Compound, Space group, Case, Theory, Remark, Result, experimental value
GaAlAs2, P3m1, "-2.4% biaxial strain in the (0001) plane, other dimensions held", PBE, -, strain energy 14.96 meV atom⁻¹; average in-plane stress (tensile positive) -4.391 GPa, -
ordered Ba0.5Ca0.5TiO3, Imm2, -, SevenNet-l3i5+D3(BJ) (machine-learned potential), -, lowest ω_opt(Γ) (< 0 if imaginary) -101.5 cm⁻¹, -
GeSc4Te7, P-3m1, -, PBE, doubtful: it includes the strain energy of another functional's geometry, E_f -0.99 eV/atom, -
Ga2AlN2As, P3m1, -, PET-OMat-S (machine-learned potential), -, E_f -0.29 eV/atom, -
BiAsSTe2, R3m, -, HSE06, -, theoretical smallest valence-to-conduction band gap at the same k-point 0.286 eV, -
InO9P3, Cc, (001) in-plane biaxial strain of -1.5%, PET-OMAD-S+D3(BJ) (machine-learned potential), -, average volume per atom 12.8 A^3/atom, unstrained InO9P3 (Cc): volume 13.12 Å³/atom (diffraction)
ScV2N2I, P-6m2, -, PET-OMat-S (machine-learned potential), without LO-TO splitting, highest-frequency Γ mode without LO–TO splitting 493 cm⁻¹, -
O4SiZr, Cmmm, -, GW (G0W0@PBE), -, theoretical smallest valence-to-conduction band gap at the same k-point 3.209 eV, -
barium indium oxide (Ba2In2O5), I4/mmm, -, r2SCAN, doubtful: it includes the strain energy of another functional's geometry, ΔE relative to Ima2 151.7 meV atom⁻¹, -
cobalt nickel silicide (CoNiSi4), C2/m, (001) in-plane biaxial strain of -1.5%, PBEsol, -, average volume per atom 12.5 A^3/atom, -
ZnAuAlO4, R3m, at 16 GPa, PET-OMat-S (machine-learned potential), -, average volume per atom 10.8 A^3/atom, -
ordered W0.5Mo0.5S1.25Se0.75, P3m1, -, r2SCAN+D3(BJ), -, average volume per atom 18.9 A^3/atom, -
Zn5Se2Te3, I-4m2, -, HSE06, -, theoretical bandgap energy 1.85 eV, -
Cr-Co-Cu-Sn compound CrCo10Cu4Sn5, R-3m, -, PBE, -, E_f 0.08 eV/atom, -
AsLiSiZr, P4/nmm, -, SevenNet-l3i5 (machine-learned potential), without LO-TO splitting, highest-frequency Γ mode without LO–TO splitting 400 cm⁻¹, -
delafossite CoO2Pd, -, -, vdW-DF, doubtful, electronic DOS in a window of about ±0.2 eV centered on the Fermi energy 0.244 states/eV per atom, -